{"compound": "Hf2S3Se", "space_group": "P3m1, trigonal", "system": "neutral hydrogen interstitial defect (H_{i}), periodic cell with 24 atoms", "method": "rSCAN", "remark": "doubtful", "calculated widest gap near the Fermi level [eV]": 0.643}
{"compound": "AgNCO", "space_group": "P2_1/m, monoclinic", "method": "DSH", "calculated widest gap near the Fermi level [eV]": 4.659, "calculated gap between filled and empty levels [eV]": 4.659}
{"compound": "tetragonal zircon bismuth vanadate", "system": "chromium substituting for vanadium (Cr_{V}), site fraction 1/6", "method": "AM05", "remark": "doubtful", "calculated widest gap near the Fermi level [eV]": 1.949}
{"compound": "MgSc2MoO6", "space_group": "R3, rhombohedral", "method": "B3LYP", "calculated widest gap near the Fermi level [eV]": 2.346, "largest spin moment on one atom [μB]": 1.251}
{"compound": "hexagonal InGaO3", "system": "tellurium substituting for gallium (Te_{Ga}), 25% Te-doped", "method": "WC", "calculated widest gap near the Fermi level [eV]": 0.965, "calculated gap between filled and empty levels [eV]": 0.000, "experiment": "undoped InGaO3 (β-Ga2O3 type, C2/m): band gap = 3.3 eV (approximate)"}
{"compound": "GaSF", "system": "neutral missing sulfur atom (v_{S}) in a sheet, periodic cell with 48 atoms", "method": "HSE12s", "calculated widest gap near the Fermi level [eV]": 2.932, "calculated gap between filled and empty levels [eV]": 2.932}
{"compound": "thortveitite-type Sc2Ge2O7", "space_group": "C2/m", "system": "Pb substituting for Sc, 1 in 6", "method": "optB88-vdW", "calculated widest gap near the Fermi level [eV]": 3.068, "calculated gap between filled and empty levels [eV]": 0.080}
{"compound": "BaAl2O4", "space_group": "P6322", "system": "P substituting for O (5-fold site), 1 in 24", "method": "DD-RSH-CAM", "remark": "doubtful", "calculated widest gap near the Fermi level [eV]": 2.784, "experiment": "BaAl2O4 (P63): optical gap = 6.5 eV (roughly, at 10 K, by ultraviolet excitation spectroscopy, on a powder)"}
{"compound": "InAlAsSb", "space_group": "Pm, monoclinic", "system": "phosphorus substituting for antimony (P_{Sb}) (next to 1 Al and 3 In), site fraction 1/6", "method": "r2SCAN+D3(BJ)-ATM", "calculated widest gap near the Fermi level [eV]": 0.856, "calculated gap between filled and empty levels [eV]": 0.856}
{"compound": "ilmenite-type magnesium metagermanate", "space_group": "R-3, rhombohedral", "method": "HSE06", "calculated widest gap near the Fermi level [eV]": 6.016, "calculated gap between filled and empty levels [eV]": 6.016, "experiment": "MgGeO3 (Pbca): optical gap = 5.68 eV (polycrystal, 295 K, diffuse reflectance)"}
{"compound": "Ga7P4Sb3", "space_group": "Cm", "system": "neutral Sb-on-P antisite (site 3 of 4), 42-atom cell", "method": "r2SCAN0", "calculated widest gap near the Fermi level [eV]": 1.012, "calculated gap between filled and empty levels [eV]": 1.012}
{"compound": "LaZrNO2", "space_group": "Pnma", "system": "S substituting for N, 1 in 8", "method": "r2SCAN", "calculated widest gap near the Fermi level [eV]": 2.081, "calculated gap between filled and empty levels [eV]": 0.000, "experiment": "undoped LaZrNO2 (Pnma): band gap = 2.8 eV"}
{"compound": "Cu2HgSnS4", "space_group": "I-42m", "system": "Mg substituting for Hg, 1 in 4", "method": "HSE06", "calculated widest gap near the Fermi level [eV]": 0.980, "calculated gap between filled and empty levels [eV]": 0.980, "experiment": "undoped Cu2HgSnS4 (I-42m): band gap = 0.9 eV (powder, diffuse reflectance)"}
{"compound": "ferrous sulfate (FeSO4)", "space_group": "Pmn2_1, orthorhombic", "method": "r2SCANh", "remark": "not the ground state", "calculated widest gap near the Fermi level [eV]": 2.915, "calculated gap between filled and empty levels [eV]": 2.915, "largest spin moment on one atom [μB]": 3.607, "experiment": "FeSO4 (orthorhombic, Cmcm): ordered moment = 4.1 μB (for Fe, 4.2 K)"}
{"compound": "K2NaInAs2", "space_group": "C2/c", "method": "HSE06", "calculated widest gap near the Fermi level [eV]": 1.319, "calculated gap between filled and empty levels [eV]": 1.319}
{"compound": "InGa4Al3N8", "space_group": "P3m1, trigonal", "system": "neutral missing nitrogen atom (v_{N}) (site 7 of 8), periodic cell with 48 atoms", "method": "SG4", "calculated widest gap near the Fermi level [eV]": 2.102, "calculated gap between filled and empty levels [eV]": 0.000}
{"compound": "In5GaSe4S2", "space_group": "P3m1, trigonal", "system": "chlorine substituting for sulfur (Cl_{S}) (site 2 of 2), site fraction 1/6", "method": "HSE06+D3(BJ)", "calculated widest gap near the Fermi level [eV]": 1.083, "calculated gap between filled and empty levels [eV]": 0.000}
{"compound": "CsKSiH6", "space_group": "F-43m", "system": "neutral H interstitial, 72-atom cell", "method": "HSE06", "calculated widest gap near the Fermi level [eV]": 2.300, "calculated gap between filled and empty levels [eV]": 0.681, "net spin moment of the cell [μB]": 1, "largest spin moment on one atom [μB]": 0.096}
{"compound": "CdZn3O4", "space_group": "I-42m, tetragonal", "system": "antimony substituting for cadmium (Sb_{Cd}), site fraction 1/4", "method": "BEEF-vdW", "calculated widest gap near the Fermi level [eV]": 0.742, "calculated gap between filled and empty levels [eV]": 0.000, "experiment": "CdZn3O4 (alloy, P63mc): band gap = 2.46 eV (film, near-band-edge luminescence)"}
{"compound": "CsCaAt3", "space_group": "Cmcm", "system": "I substituting for At (4-fold site), 16.7% I", "method": "HSE06", "calculated widest gap near the Fermi level [eV]": 3.773, "calculated gap between filled and empty levels [eV]": 3.773}
{"compound": "Mg3Cd3S2Se4", "space_group": "Cm", "system": "Sb substituting for Se (site 2 of 4), 1 in 12", "method": "PBEsol", "calculated widest gap near the Fermi level [eV]": 0.655, "calculated gap between filled and empty levels [eV]": 0.000}
{"compound": "LiCd2GaS4", "space_group": "I-42m, tetragonal", "system": "neutral missing cadmium atom (v_{Cd}), periodic cell with 32 atoms", "method": "PBEsol", "remark": "doubtful: the moment doesn't fit the electron count, so bands are partly filled on this k-mesh", "calculated widest gap near the Fermi level [eV]": 1.921, "calculated gap between filled and empty levels [eV]": 0.000}
{"compound": "Hg2Zn6S5Se3", "space_group": "R3m, rhombohedral", "system": "tellurium substituting for selenium (Te_{Se}) (site 1 of 3), site fraction 1/9", "method": "PBEsol0", "calculated widest gap near the Fermi level [eV]": 1.443, "calculated gap between filled and empty levels [eV]": 1.443}
{"compound": "Sc3NO3", "space_group": "P2_1/m, monoclinic", "method": "r2SCAN+rVV10", "calculated widest gap near the Fermi level [eV]": 1.570, "calculated gap between filled and empty levels [eV]": 1.570}